BEEF-vdW predicts that Heusler Ni$_2$MnSn has a ΔH$_f$ of -0.20 eV atom⁻¹. As measured, it has a formation enthalpy of -119 kJ/mol, or -0.308 eV per atom (give or take 0.03, by high-temperature direct reaction calorimetry).

MS2 gives B1 LaTe a G (polycrystalline average) of 23.0 GPa, a Young's modulus (isotropic average) of 61.2 GPa, an isotropic Poisson's ratio of 0.329, a C$_{11}$ of 155 GPa, a C$_{12}$ of 11.9 GPa and a C$_{13}$ of 11.9 GPa.